First-principles data

DFT-LDA run on YNaSTe [Cmmm, no. 65] finished: volume = 24.9 Å³ per atom
DFT-LDA run on PdCoO₂ delafossite, +2.4% isotropic strain within the (0001) plane finished: volume = 10.2 Å³ per atom
DFT (r2SCAN) run on Cu3AlNi2O6 [C2/m] finished: volume = 10.2 Å³ per atom
DFT (r2SCAN) run on SnGe3 [R-3m], +3% uniaxial strain along [11-20] finished: volume = 26.3 Å³ per atom
DFT (PBEsol) run on indium scandium phosphide (In₂Sc₃P₅) [C2/m, no. 12] finished: volume = 19.2 Å³ per atom
TM run on intermetallic LuZn₂In [Fm3̄m, no. 225] finished: volume = 18.7 Å³ per atom
BEEF-vdW run on LaV2CoIr [Cmcm] finished: volume = 18.0 Å³ per atom
DFT (r2SCAN) run on Ti₃CN₂ [Immm, no. 71] finished: volume = 9.7 Å³ per atom
DFT (r2SCAN) run on V₂NSb [P6₃/mmc, no. 194] finished: volume = 13.5 Å³ per atom
hybrid DFT (HSE06) run on zinc cadmium selenide (ZnCd₂Se₃) [I2₁2₁2₁, no. 24] finished: volume = 24.0 Å³ per atom
TM run on zincblende aluminium nitride, -1% isotropic strain within the (001) plane finished: volume = 10.3 Å³ per atom [observed: unstrained AlN (P63mc): volume = 10.43 Å³/atom (diffraction)]
r²SCAN+D3(BJ) run on SrTe (strontium monotelluride) [P6₃/mmc, no. 194], at p = 4.5 GPa finished: volume = 33.8 Å³ per atom